C26H26Br2N2S3 (P-1): theory against experiment

Volume
- calculated, rVV10: 10.56 Å³/atom
- calculated, PET-MAD-S 1.6+D3(BJ) (machine-learned potential): 10.82 Å³/atom
- measured: 11.26 Å³/atom (298 K, diffraction)